Calculated properties

When ordered Mg₀.₂₅Cd₀.₇₅S₀.₂₅Se₀.₇₅ in No. 156 (-4.5% (0001) biaxial strain) is calculated with r2SCAN+rVV10, the average volume per atom is 25.7 Å³/atom.
When CH₃BCl₅NSi in No. 11 is calculated with DFT-LDA, the average volume per atom is 16.2 Å³/atom. In the lab, it shows a volume of 18.13 Å³/atom (100 K, diffraction).